Simulation summary

When indium(I) bromide (InBr) [No. 63] (+2% [100] uniaxial strain) is calculated with rev-vdW-DF2, the cell parameter a is 4.600 Å, the lattice constant b is 12.31 Å, the unit-cell edge length c is 4.568 Å, the volumetric mass density is 4.998 g/cc, the average nearest-neighbor distance ⟨d_NN⟩ is 3.026 Å and the shortest In–neighbor distance in the first coordination shell is 3.026 Å. In the lab, InBr (Cmcm) shows a = 4.46, b = 12.39, c = 4.73 Å (diffraction, on the paper's own axes). In the lab, unstrained InBr (orthorhombic, Cmcm) shows a density of 4.96 g/cm³ (298 K).
When Ga₅P₂As₃ [No. 160] (+1.5% [112̄0] uniaxial strain) is calculated with PBEsol, the cell parameter a is 3.940 Å, the unit-cell edge length c is 48.14 Å, the volumetric mass density is 4.845 g/cc, the average nearest-neighbor distance ⟨d_NN⟩ is 2.392 Å, the shortest Ga–neighbor distance in the first coordination shell is 2.357 Å and the d_max from Ga to its first coordination shell is 2.451 Å.
We ran PBE+D3(BJ) on GeBiSbSe₄ [No. 160] and found that its cell parameter a is 3.854 Å, its unit-cell edge length c is 39.54 Å, its volumetric mass density is 7.045 g/cc and its average nearest-neighbor distance ⟨d_NN⟩ is 2.767 Å.
When InGaAs2 [Cm] (Cm order with 56% unlike pairs) is calculated with PBEsol, the cell parameter a is 13.78 Å, the lattice constant b is 4.148 Å, the unit-cell edge length c is 11.78 Å, the volumetric mass density is 5.471 g/cc, the average nearest-neighbor distance ⟨d_NN⟩ is 2.496 Å and the lattice parameter β (conventional cell) is 115.3 deg.
When Pt₂Ge [No. 194] (at a pressure of 4.5 GPa) is calculated with r2SCAN, the cell parameter a is 4.172 Å, the unit-cell edge length c is 6.092 Å, the volumetric mass density is 16.74 g/cc, the average nearest-neighbor distance ⟨d_NN⟩ is 2.556 Å and the average Pt-site bond length (first coordination sphere) is 2.828 Å.
We ran PBE on RbKHgO2 [I4mm] (-1.2% uniaxial strain along [001]) and found that its cell parameter a is 4.150 Å, its unit-cell edge length c is 14.11 Å, its volumetric mass density is 4.879 g/cc, its average nearest-neighbor distance ⟨d_NN⟩ is 2.277 Å, its shortest O–neighbor distance in the first coordination shell is 1.997 Å and its d_max from O to its first coordination shell is 1.999 Å.
We ran PBE on Ni₄SiGe₃ [No. 6] and found that its cell parameter a is 5.358 Å, its lattice constant b is 3.437 Å, its unit-cell edge length c is 5.804 Å, its volumetric mass density is 7.468 g/cc, its average nearest-neighbor distance ⟨d_NN⟩ is 2.339 Å and its lattice parameter β (conventional cell) is 90.02 deg.
When Ba₂ZrTiO₆ [No. 123] is calculated with r2SCAN, the cell parameter a is 5.784 Å, the unit-cell edge length c is 4.127 Å, the volumetric mass density is 6.130 g/cc, the average nearest-neighbor distance ⟨d_NN⟩ is 2.187 Å, the shortest Ba–neighbor distance in the first coordination shell is 2.892 Å and the d_max from Ba to its first coordination shell is 2.906 Å.
We ran PBEsol on cadmium titanate (CdTiO₃) [No. 74] and found that its cell parameter a is 5.489 Å, its lattice constant b is 7.558 Å, its unit-cell edge length c is 5.297 Å, its volumetric mass density is 6.295 g/cc, its average nearest-neighbor distance ⟨d_NN⟩ is 2.002 Å and its shortest distance between cadmium and a neighbouring atom is 2.159 Å. Measurements on CdTiO3 (orthorhombic, Pnma) find a density of 6.5 g/cm³ (298 K).
We ran PBEsol on GaAlAsSb [No. 160] (+1% [0001] uniaxial strain) and found that its cell parameter a is 4.163 Å, its unit-cell edge length c is 20.69 Å, its volumetric mass density is 4.707 g/cc, its average nearest-neighbor distance ⟨d_NN⟩ is 2.515 Å, its shortest Sb–neighbor distance in the first coordination shell is 2.596 Å and its d_max from Sb to its first coordination shell is 2.685 Å.
When a nanosheet of HfSeTe is calculated with PBEsol, the cell parameter a is 3.794 Å, the average nearest-neighbor distance ⟨d_NN⟩ is 2.719 Å and the z_max − z_min of the atomic positions is 3.339 Å.
When NbVO₅ [No. 62] ((001) in-plane biaxial strain of +2.4%) is calculated with PBEsol, the cell parameter a is 12.18 Å, the lattice constant b is 5.685 Å, the unit-cell edge length c is 6.776 Å, the volumetric mass density is 3.168 g/cc, the average nearest-neighbor distance ⟨d_NN⟩ is 1.769 Å and the shortest V–neighbor distance in the first coordination shell is 1.695 Å.
When In₃GaSe₄ [No. 156] ((0001) in-plane biaxial strain of -1%) is calculated with PBE+D3(BJ), the cell parameter a is 3.922 Å, the unit-cell edge length c is 16.70 Å, the volumetric mass density is 5.449 g/cc, the average nearest-neighbor distance ⟨d_NN⟩ is 2.607 Å, the shortest In–neighbor distance in the first coordination shell is 2.625 Å and the d_max from In to its first coordination shell is 2.786 Å.
We ran r2SCAN+rVV10 on TaPtTe₄ [No. 10] and found that its cell parameter a is 6.196 Å, its lattice constant b is 3.879 Å, its unit-cell edge length c is 6.904 Å, its volumetric mass density is 8.871 g/cc, its average nearest-neighbor distance ⟨d_NN⟩ is 2.731 Å and its lattice parameter β (conventional cell) is 90.63 deg.
When Na3In [I4/mmm] (at 2 GPa) is calculated with PBEsol, the cell parameter a is 4.666 Å, the unit-cell edge length c is 9.469 Å, the volumetric mass density is 2.961 g/cc, the average nearest-neighbor distance ⟨d_NN⟩ is 3.299 Å, the shortest Na–neighbor distance in the first coordination shell is 3.299 Å and the d_max from Na to its first coordination shell is 3.324 Å.
When ScFe₃Mn₃Sn₆ [No. 183] ((0001) in-plane biaxial strain of -0.75%) is calculated with PBE, the cell parameter a is 5.366 Å, the unit-cell edge length c is 8.983 Å, the volumetric mass density is 8.078 g/cc, the average nearest-neighbor distance ⟨d_NN⟩ is 2.732 Å, the shortest Sn–neighbor distance in the first coordination shell is 2.703 Å and the d_max from Sn to its first coordination shell is 3.064 Å.